First-principles data

1. zinc aluminate spinel (space group Fd-3m, cubic): AM05 (remark: without LO-TO splitting) maximum zone-center phonon frequency (no LO-TO splitting) 750 cm⁻¹ [experiment: highest zone-centre phonon 758 cm⁻¹ (single crystal, Raman)]
2. orthorhombic Ga₂SnGeS₆ (space group Fdd2, orthorhombic): RPBE formation enthalpy -0.47 eV/atom